Calculations on anti-K2NiF4-type Sr4Sb2O with optB86b-vdW+U yield a calculated bandgap energy of 0.92 eV.

Calculations on ordered BaS0.5Te0.5 [R-3m, No. 166] with HSE06 yield a calculated bandgap energy of 2.26 eV.

Calculations on α-Ge3N4 ([11-20] axis strained uniaxially by -2.4%) with PBEsol0 yield a calculated bandgap energy of 4.68 eV.

Calculations on ZrTiV4Mo6 [C2/m] with r2SCAN+SOC yield a calculated bandgap energy of 0.00 eV.

With HSE06, we obtain for BaZn2Sb [P4mm, No. 99] a calculated bandgap energy of 0.00 eV.

With DD-RSH-CAM, we obtain for NaBaLaBr6 [P3] a calculated bandgap energy of 6.42 eV.

With HSE06, we obtain for TiTaNi [Fmmm, No. 69] a calculated bandgap energy of 0.00 eV.

Experiment gives MgSnN2 (alloy, Fm-3m) a band gap of 2.3 eV. Calculations on MgSnN2 [I-42d, No. 122] with HSE06 yield a calculated bandgap energy of 2.22 eV.